crystal	space group	system	observed	method	remark	result
Zn4S3Se	Pm	-	-	DFT (PBEsol)	-	electron band mass 0.15 m_e
CoCuSn2	P-3m1	-	-	optB86b-vdW	-	DOS near E_F (about ±0.2 eV) 0.648 states/eV per atom; ⟨v_F⟩ 5.408 10⁵ m/s
CaZrPd4P4	C2/m	-1% biaxial strain in the (100) plane	-	PET-OMat-S (machine-learned potential)	-	average volume per atom 16.1 Å³/atom
yttrium monoaluminate	R3m	-	-	HSE06 hybrid DFT	-	calculated band-gap energy 4.60 eV
BaSn3O4	-	2D sheet	-	DFT (PBE)	doubtful	conduction band minimum below the vacuum level 1.21 eV
MnSnO4	Cmmm	-	-	mBJ	-	hole effective mass (harmonic mean over directions) 2.059 m_e; max. atomic spin moment m_s 2.611 Bohr magnetons
AlGa3O6	Cm	-1% biaxial strain in the (010) plane	-	DFT (PBEsol)	-	electron band mass 0.28 m_e
ZrNbCN	P4mm	-3% biaxial strain in the (001) plane	-	DFT (PBE)	-	unit-cell parameter a 3.123 Å; cell length c 18.44 Å; calculated density 7.760 g cm⁻³; average nearest-neighbor distance 2.209 Å; minimum distance from N to its nearest neighbors 2.209 Å; longest N–neighbour distance in the first coordination sphere 2.396 Å
AlCo3	P-6m2	at 20 GPa	-	DFT (PBEsol)	-	unit-cell parameter a 2.492 Å; cell length c 7.567 Å; calculated density 8.317 g cm⁻³; average nearest-neighbor distance 2.366 Å; average distance from the Al site to its 12 nearest neighbors 2.445 Å
Sc2InGaO6	R3	-	-	GW (G0W0@PBE)	-	calculated smallest valence-to-conduction band gap at the same k-point 4.947 eV
γ-lithium orthophosphate	-	-	-	DFT (PBEsol)	-	longest O–neighbour distance in the first coordination sphere 1.555 Å
WVS2Se2	P-6m2	-	-	DFT (PBE)	-	DOS near E_F (about ±0.2 eV) 0.428 states/eV per atom; degree of spin polarisation around E_F -41.43 %; max. atomic spin moment m_s 0.589 Bohr magnetons
TaNb3N4	Pmm2	+3% uniaxial strain along [010], other dimensions held	-	DFT (PBE)	-	hole effective mass (harmonic mean over directions) 0.207 m_e; ΔE vs. the undeformed cell 19.71 meV per atom; σ_uniaxial (tensile > 0) 18.89 GPa
NaBiTiSnO6	R3	-2% uniaxial strain along [11-20]	-	DFT (PBEsol)	-	average volume per atom 12.2 Å³/atom
tungstic oxide	Pm-3m	-	WO3 (P21/c): band gap 2.7 eV (indirect)	GW (G0W0@PBEsol)	-	calculated band-gap energy 1.03 eV
Ta2ZnSn	Pmmm	-	-	DFT (PBE)	-	calculated density 12.47 g cm⁻³; average nearest-neighbor distance 2.837 Å; unit-cell parameter a 2.914 Å; unit-cell parameter b 4.321 Å; cell length c 5.774 Å; average distance from the Sn site to its 12 nearest neighbors 2.969 Å
cubic CuRh2O4	-	-	-	PW91+U	-	magnetic moment per atom 0.11 μB/atom
Sb2SeTe2	-	2D sheet, +1.5% uniaxial strain along a shortest lattice vector	-	WC	doubtful	conduction band minimum below the vacuum level 4.37 eV
GaAlP2	P3m1	P3m1 order with 12% unlike pairs	-	r2SCAN meta-GGA	-	average volume per atom 20.6 Å³/atom
Li5Cl4Br	I4/mmm	-	-	DFT (PBE)	-	calculated smallest valence-to-conduction band gap at the same k-point 5.778 eV
In2AlP2Sb	Imm2	-	-	DFT (PBEsol)	-	unit-cell parameter a 4.191 Å; unit-cell parameter b 4.233 Å; cell length c 17.87 Å; calculated density 4.613 g cm⁻³; average nearest-neighbor distance 2.526 Å; minimum distance from In to its nearest neighbors 2.554 Å
Gd3FeO6	Cmc21	-	-	PBE+U	-	heat of formation -3.33 eV/atom
SrZnOsO4	I4mm	-	-	revPBE	-	DOS near E_F (about ±0.2 eV) 0.426 states/eV per atom
cubic niobium(IV) carbide	-	-	bulk modulus 300 GPa (ultrasonic)	revPBE	-	compression modulus 298 GPa
Ga4B3P7	Cm	-	-	DFT-LDA	doubtful	hole effective mass (harmonic mean over directions) 0.264 m_e
B2 MnNi	-	-	-	DFT-LDA	-	compression modulus 192 GPa
cadmium(II) sulfide	Fm-3m	on the lattice of MnS	unstrained CdS (wurtzite, P63mc): longitudinal speed of sound 4.24 km/s, transverse speed of sound 1.84 km/s, Debye temperature 220 K	PET-OMat-S (machine-learned potential)	-	aggregate compressional wave velocity V_P 6.252 km/s; polycrystalline transverse sound velocity 2.310 km/s; Debye characteristic temperature from elastic data 313.9 K
Mg2SnBr6	-	2D sheet, -1.6% biaxial strain in its plane	-	DFT (PBE)	-	conduction band minimum below the vacuum level 3.36 eV
ZnPb3O4	P4mm	-	-	PBE+D3	doubtful	electron band mass 0.47 m_e
InGaSe2	P-6m2	-	-	PBE+D3(BJ)	-	unit-cell parameter a 3.892 Å; cell length c 16.35 Å; calculated density 5.302 g cm⁻³; average nearest-neighbor distance 2.555 Å
tetragonal lithium indate	-	+2% uniaxial strain along [001], other dimensions held	-	PET-OMAD-S (machine-learned potential)	without LO-TO splitting	highest Γ-point phonon frequency 549 cm^-1
columbium	-	at 16 GPa	Nb (Im-3m) at ambient pressure: volume 18.56 Å³/atom (diffraction)	PET-OMAD-S (machine-learned potential)	-	average volume per atom 16.0 Å³/atom